SrCa2SnS4 in P2/m / r2SCAN+rVV10 / mean atomic volume: 24.5 A^3/atom
RbTl2Bi3Te6 in P-3m1 / r2SCAN+rVV10 / mean atomic volume: 35.9 A^3/atom
NiW2O6 in P42/mnm / r²SCAN / mean atomic volume: 10.7 A^3/atom
Al(OH)F2·H2O in Cmc21 / r2SCAN+rVV10 / mean atomic volume: 8.3 A^3/atom
orthorhombic AgInSe2 / GGA-PBE / mean atomic volume: 29.0 A^3/atom; vs measured: AgInSe2 (I-42d): volume 27.27 Å³/atom (diffraction)
Zn2Al3CrO8 in R-3m / r2SCAN+U / mean atomic volume: 9.7 A^3/atom
Fe2HfO4 in I41/a / r²SCAN / mean atomic volume: 10.5 A^3/atom
CSCl6 in P-1 / r2SCAN+D4 / mean atomic volume: 25.3 A^3/atom
BaI2 in P42/mnm / GGA-PBE / mean atomic volume: 57.6 A^3/atom; vs measured: BaI2 (Pnma): volume 42.18 Å³/atom (diffraction)
LiBO2 in P21 / r²SCAN / mean atomic volume: 9.4 A^3/atom; vs measured: LiBO2 (P21/c): volume 9.26 Å³/atom (diffraction)
Ce3Ga2B12 in I41/amd / r²SCAN / mean atomic volume: 12.1 A^3/atom
SrLa2Al2O7 in I4mm / r²SCAN / mean atomic volume: 11.9 A^3/atom
K3NaFe2O8 in P-3m1 / r2SCAN+U / mean atomic volume: 15.4 A^3/atom
Li2Si5B50O18 in P1 / r2SCAN+rVV10 / mean atomic volume: 8.4 A^3/atom
Mn9Pd10Pb in P4/m / r²SCAN / mean atomic volume: 15.3 A^3/atom
RbSrThF7 in P21/m / r²SCAN / mean atomic volume: 16.8 A^3/atom
Li2BaTiSe4 in Fddd / GGA-PBE / mean atomic volume: 27.2 A^3/atom
BiHf2TaO8 in P1 / r²SCAN / mean atomic volume: 11.7 A^3/atom
LiH2PO2 in C2/m / rev-vdW-DF2 / mean atomic volume: 12.8 A^3/atom; vs measured: volume 12.86 Å³/atom (293 K, diffraction)
CuFeF4 in I4/mcm / r²SCAN / mean atomic volume: 10.7 A^3/atom
KMgInSb2 in P3m1 / r2SCAN+rVV10 / mean atomic volume: 32.5 A^3/atom
CoTeBr in P3m1 / GGA-PBE / mean atomic volume: 27.8 A^3/atom
CeCoZn in Pnma / r²SCAN / mean atomic volume: 17.9 A^3/atom
YbO in P63/mmc, no spin / r²SCAN / mean atomic volume: 14.0 A^3/atom; vs measured: YbO (Fm-3m): volume 14.35 Å³/atom (diffraction)